DFT results

When In1 O3 Sc1 (Pm-3m, #221) (using the InAlO3 cell parameters) is calculated with vdW-DF-C09, the density of states within about 0.2 eV of the Fermi energy is 0.330 states/eV per atom.
When Ga2 In2 N3 Sb1 (P1, #1) is calculated with DFT (PBE), the density of states within about 0.2 eV of the Fermi energy is 0.212 states/eV per atom.
When Al2 Cu1 (I4/mmm, #139) is calculated with DFT (PBE), the density of states within about 0.2 eV of the Fermi energy is 0.346 states/eV per atom and the average Fermi velocity is 11.47 10⁵ m/s.
We ran SCAN on Al1 Ga2 N4 Sb1 (P-42m, #111) and found that its density of states within about 0.2 eV of the Fermi energy is 0.214 states/eV per atom.
When Ti (Fm-3m) (+3% biaxial strain in the (110) plane, other dimensions held) is calculated with optB88-vdW, the density of states within about 0.2 eV of the Fermi energy is 1.829 states/eV per atom, the average Fermi velocity is 3.242 10⁵ m/s, the strain energy is 24.72 meV/atom and the mean in-plane stress (negative in compression) is 6.810 GPa.
When Hf2ZrVN4 (Pmm2) (on the lattice of Hf2ZrTiN4) is calculated with DFT (PBEsol), the density of states within about 0.2 eV of the Fermi energy is 0.460 states/eV per atom.
We ran DFT-LDA on Cu3 Mg1 S4 (P4mm, #99) and found that its density of states within about 0.2 eV of the Fermi energy is 0.336 states/eV per atom.
We ran DFT (PBEsol) on Al1 C2 In1 Ti4 (P-6m2, #187) and found that its density of states within about 0.2 eV of the Fermi energy is 0.319 states/eV per atom.
When WTiGe2 (Pmm2) (-1.5% uniaxial strain along [001]) is calculated with r²SCAN+rVV10, the density of states within about 0.2 eV of the Fermi energy is 0.391 states/eV per atom and the average Fermi velocity is 6.321 10⁵ m/s.
When Mn1 Te1 (P6_3/mmc, #194) is calculated with DFT-LDA (remark: doubtful), the density of states within about 0.2 eV of the Fermi energy is 0.240 states/eV per atom.
We ran WC on Al4 Ba1 (I4/mmm, #139) (at 2 gigapascals) and found that its density of states within about 0.2 eV of the Fermi energy is 0.268 states/eV per atom.
When B4 Co2 Ni1 Pt1 (Pm, #6) is calculated with DFT-LDA, the density of states within about 0.2 eV of the Fermi energy is 0.519 states/eV per atom.
We ran DFT-LDA on Ag1 In1 O2 (R-3m, #166) (remark: doubtful) and found that its density of states within about 0.2 eV of the Fermi energy is 0.091 states/eV per atom.
We ran DFT (PBEsol) on Au1 Cd1 Lu6 (Pm-3, #200) and found that its density of states within about 0.2 eV of the Fermi energy is 1.290 states/eV per atom.
We ran AM05 on Nb1 O4 Ru1 (Cmmm, #65) and found that its density of states within about 0.2 eV of the Fermi energy is 0.642 states/eV per atom, its electron spin polarization in an energy window around EF is -40.50 % and its maximum site-projected spin moment is 0.709 μ_B.
We ran DFT (r2SCAN) on Au (Im-3m) (remark: doubtful) and found that its density of states within about 0.2 eV of the Fermi energy is 0.264 states/eV per atom.
When Nb1 S4 Sb1 (P-6m2, #187) is calculated with MS2, the density of states within about 0.2 eV of the Fermi energy is 0.629 states/eV per atom.
We ran DFT (PBE) on C2 Hf1 Ta1 (R-3m, #166) (-0.5% (0001) biaxial strain) and found that its density of states within about 0.2 eV of the Fermi energy is 0.225 states/eV per atom, its strain energy is 1.115 meV/atom and its mean in-plane stress (negative in compression) is -2.994 GPa.
We ran DFT (PBEsol) on Al1 Co1 Fe1 Ni1 (P4mm, #99) (+1.5% shear deformation between [100] and [001]) and found that its density of states within about 0.2 eV of the Fermi energy is 0.917 states/eV per atom, its average Fermi velocity is 2.298 10⁵ m/s, its electron spin polarization in an energy window around EF is -59.79 %, its maximum site-projected spin moment is 2.750 μ_B, its strain energy is 0.995 meV/atom and its shear component of the stress tensor is 1.885 GPa.
When Si4 Ti1 W1 (Amm2, #38) (+1% uniaxial deformation along [100]) is calculated with vdW-DF-C09, the density of states within about 0.2 eV of the Fermi energy is 0.512 states/eV per atom.
When Ba2FeMoO6 (Fm-3m) is measured, the ordered moment is 4.1 μB (for Fe, 10 K, neutron powder diffraction). When double perovskite Ba2FeMoO6 is calculated with r²SCAN+rVV10, the density of states within about 0.2 eV of the Fermi energy is 0.192 states/eV per atom, the electron spin polarization in an energy window around EF is -100 % and the maximum site-projected spin moment is 3.883 μ_B.
When ZrZn2 (Fd-3m) (on the lattice of ZrFe2) is calculated with RPBE, the density of states within about 0.2 eV of the Fermi energy is 1.110 states/eV per atom.
When N3 Ta2 Zr1 (P-62m, #189) (using the Ta2NbN3 cell parameters) is calculated with PBE+rVV10L, the density of states within about 0.2 eV of the Fermi energy is 0.248 states/eV per atom.
We ran DFT (r2SCAN) on Co1 Ru3 (Pmm2, #25) (using the Ru3Rh cell parameters) and found that its density of states within about 0.2 eV of the Fermi energy is 1.044 states/eV per atom, its average Fermi velocity is 3.630 10⁵ m/s, its electron spin polarization in an energy window around EF is -0.81 % and its maximum site-projected spin moment is 1.674 μ_B.